GePtZr (F-43m), at 2 GPa by DFT (PBEsol) => volume 19 Å³/atom [observed: GePtZr (Pnma) at ambient pressure: volume = 16.91 Å³/atom (295 K, diffraction)]
alpha-germanium monosulfide by rev-vdW-DF2 => conduction-band effective mass 0.26 m_e
ordered Si0.5Ge0.5 (Cm), +1% biaxial strain in the (001) plane by CHGNet 0.3.0 (machine-learned potential) => strain energy 0.754 meV atom⁻¹, ⟨σ_∥⟩ (tension positive) 0.563 GPa
ordered GeS0.5Te0.5 (Pm), -1% biaxial strain in the (001) plane by DFT (PBE) => volume 26 Å³/atom
cristobalite-type boron phosphate, +0.8% biaxial strain in the (001) plane by DFT (PBEsol) (remark: doubtful) => hole effective mass (harmonic mean over directions) 3.687 m_e
paraelectric lithium niobate (R-3c), -1% biaxial strain in the (0001) plane by DFT (PBE) => volume 11 Å³/atom [observed: unstrained LiNbO3 (R-3c): volume = 10.29 Å³/atom (diffraction)]
C5Ta3W2 (R-3m), +3% biaxial strain in the (0001) plane, other dimensions held by DFT (r2SCAN) => avg. NN distance r_NN 2.245 Å, minimum first-shell distance around Ta 2.264 Å, distance from Ta to its farthest first-shell neighbor 2.276 Å
ordered MoSi0.5Ge1.5 (Pm) by DFT (PBEsol) => volume 15 Å³/atom
LaNiAuTl4 (Pnma) by DFT (PBE) => volume 24 Å³/atom
Ge7C (P-43m) by GFN1-xTB (tight binding) => minimum optical phonon frequency ω_min at the Γ point (imaginary modes negative) 69.73 cm^-1
CdS (cadmium sulfide) (P6_3/mmc) by PBE0@PBE => computed smallest direct gap 2.049 eV [observed: CdS (greenockite, P63mc): band gap = 2.4 eV]
CHf3N2 (P2_1/m) by PET-OMAD-S (machine-learned potential) => minimum optical phonon frequency ω_min at the Γ point (imaginary modes negative) 107.3 cm^-1
AlInO3 (R-3) by SevenNet-0 (machine-learned potential) => formation enthalpy -2.3 eV/atom
GeSSe (P3m1), +1% uniaxial strain along [11-20] by PBE+D3(BJ) => volume 21 Å³/atom
AgCu2Ni (P-3m1) by PET-OMat-S (machine-learned potential) => volume 13 Å³/atom
GeO8Zr3 (C2/m) by DFT (PBEsol) => computed smallest direct gap 2.241 eV
stannite Cu2HgSiTe4 (I-42m), -0.75% uniaxial strain along [110] by DFT (r2SCAN) => strain energy 0.341 meV atom⁻¹, σ (uniaxial, tension positive) -0.502 GPa
O8Ti3W (C222), +3% biaxial strain in the (010) plane, other dimensions held by DFT (PBEsol) => net spin moment 0.1 μB/atom
Br2CuHg (P-4m2) by PBE+D3(BJ) => near-Fermi-level density of states (DOS, window half-width ≈ 0.2 eV) 0.617 states/eV per atom, ⟨v_F⟩ 2.418 10⁵ m/s
Cl2InTe2Y, 2D sheet by DFT (PBE) => hole effective mass (harmonic mean over directions) 0.727 m_e
TaNb3Si3Ge (Pm) by PET-MAD-S 1.6 (machine-learned potential) (remark: doubtful: the cells may differ in a second way, such as a distortion that only some of them made, so their differences needn't come from the stated change) => formation enthalpy -0.4 eV/atom
CrOPdSe (Pm), +3% uniaxial strain along [100], other dimensions held by DFT-LDA => near-Fermi-level density of states (DOS, window half-width ≈ 0.4 eV) 0.677 states/eV per atom, highest spin moment of any atom 2.056 μB, strain energy 5.404 meV atom⁻¹, σ (uniaxial, tension positive) 4.312 GPa
MnTe (manganese telluride) (P6_3/mmc) by WC => electronic DOS g(E_F) 1.000 states/eV per atom, ⟨v_F⟩ 2.843 10⁵ m/s, spin polarisation of the electronic states near the Fermi level -30.98 %, highest spin moment of any atom 1.946 μB [observed: MnTe (hexagonal NiAs type, P63/mmc): ordered moment = 4.8 μB (for Mn, neutron diffraction)]
Si2GeSn (P3m1), +2.25% uniaxial strain along [11-20] by GFN1-xTB (tight binding) => volume 25 Å³/atom